UAl3 (space group Pm-3m), +1.5% uniaxial strain along [001] by TM (remark: not the ground state) → volume per atom 19.1 Å3/atom; vs experiment: unstrained UAl3 (Pm-3m): volume 19.23 Å³/atom (diffraction)
HgGaAlSe₃Te (space group P1) by r2SCAN meta-GGA → volume per atom 27.9 Å3/atom
YBr₃ (space group R3̄) by r2SCAN+D3(BJ) → volume per atom 34.7 Å3/atom
Ru₂N (space group I4₁/amd) by PET-OMat-S (machine-learned potential) → volume per atom 11.5 Å3/atom
Mn3Fe2Ni2 (space group Imm2), at 5 GPa by GGA-PBEsol (remark: doubtful) → volume per atom 10.3 Å3/atom
HfPtS4 (space group P1) by r2SCAN+D3(BJ) → volume per atom 20.7 Å3/atom
Mg5ZnSe3Te3 (space group P3m1) by r2SCAN meta-GGA → volume per atom 29.0 Å3/atom
anatase-type ZrO₂ (space group I4₁/amd) by N12 → volume per atom 14.0 Å3/atom; vs experiment: ZrO2 (P21/c): volume 11.74 Å³/atom (diffraction)
BaSrHg2Sb2 (space group P-3m1) by GGA-PBEsol → volume per atom 30.6 Å3/atom
CBr₄ (space group C2/c) by rVV10 → volume per atom 28.5 Å3/atom
UIr (space group P2₁/c), +4.5% uniaxial strain along [010] by CHGNet 0.3.0 (machine-learned potential) → volume per atom 20.6 Å3/atom; vs experiment: unstrained UIr (P21): volume 20.57 Å³/atom (diffraction)
Sb4Te3 (space group R-3m), -4.5% uniaxial strain along [11-20] by GGA-PBEsol (remark: doubtful: it relaxed to a cell whose proportions differ from the given one's by over 8%) → volume per atom 30.5 Å3/atom
VTi2Si2C5 (space group P3m1), +3% biaxial strain in the (11-20) plane by HSE06 hybrid DFT → volume per atom 12.1 Å3/atom
Nb3HfO8 (space group Pmmm) by GGA-PBEsol → volume per atom 11.9 Å3/atom
Ta5W3N6 (space group C2/m) by r2SCAN+SOC → volume per atom 11.4 Å3/atom
Mn3Pt (space group P-4m2) by GGA-PBEsol → volume per atom 12.6 Å3/atom; vs experiment: Mn3Pt (Pm-3m): volume 14.08 Å³/atom (diffraction)